crystal	space group	system	experimental value	theory	remark	result
tetragonal Pd4TiGe3	I4/mmm, tetragonal	-	-	r2SCAN meta-GGA	-	calculated E_gap 0.00 eV
tetragonal lithium aluminum selenide	I-42d, tetragonal	-	-	DFT (PBEsol)	-	bulk modulus B_0 40 GPa
tetragonal AlAg6In	P4/mmm, tetragonal	-	-	DFT (PBEsol)	-	bulk modulus B_0 111 GPa
TaPd6Al	P4/mmm	+2% uniaxial strain along [001]	-	SG4	-	density of electronic states g(E) within roughly 0.2 eV on either side of the Fermi level 0.116 states/eV per atom; E(ε) − E(0) 3.651 meV/atom; uniaxial tensile stress (negative in compression) 4.085 GPa
rhombohedral MoTa4	R-3m, rhombohedral	-	-	HSE06 hybrid DFT	-	average volume per atom 17.5 Å³/atom
monoclinic W2Hf2C3	C2/m, monoclinic	-	-	SG4	doubtful: it includes the strain energy of another functional's geometry	E_f -0.61 eV atom⁻¹
bcc tin	-	-	Sn (I41/amd): volume = 27.06 Å³/atom (298 K, diffraction)	r2SCAN meta-GGA	-	average volume per atom 26.9 Å³/atom
U2Co3Al	P63/mmc	-	-	optB86b-vdW	doubtful: it includes the strain energy of another functional's geometry	E_f -0.35 eV atom⁻¹
tetragonal Co3W	P4/mmm, tetragonal	-	Co3W (P63/mmc): volume = 11.69 Å³/atom (diffraction)	vdW-DF2	-	average volume per atom 12.9 Å³/atom
triclinic C4H6O2Te2	P-1, triclinic	-	-	HSE06+D3	-	calculated E_gap 1.88 eV
Mg2AgAuSe4	Cmmm	-	-	MACE-MPA-0 (machine-learned potential)	-	arithmetic mean of the Voigt and Reuss shear moduli 15.02 GPa; Young's modulus (Voigt–Reuss–Hill average) 41.04 GPa; Poisson's ratio (Hill) 0.366; longitudinal wave speed c_L in a polycrystal 3.528 km s⁻¹; polycrystalline shear wave velocity 1.621 km s⁻¹; θ_D from the mean sound velocity 187.7 K
cubic SnAu6Sr2	Fm-3m, cubic	-	-	DFT (PBEsol)	-	density of electronic states g(E) within roughly 0.2 eV on either side of the Fermi level 0.355 states/eV per atom
Ti2AlN	P63/mmc	-0.8% uniaxial strain along [0001]	unstrained Ti2AlN (MAX phase, P63/mmc): band gap = 0 eV (a metal, no gap)	r2SCAN meta-GGA	-	calculated E_gap 0.00 eV
trigonal RhIrBaO6	P312, trigonal	pressurized to 2 GPa	-	r2SCAN meta-GGA	-	calculated E_gap 0.00 eV
LaLuSb2	P4/mmm	-	-	SCAN	-	calculated E_gap 0.00 eV
trigonal manganese diselenide	P-3m1, trigonal	-	MnSe2 (Pa-3): volume = 22.02 Å³/atom (diffraction)	DFT-LDA	-	average volume per atom 17.8 Å³/atom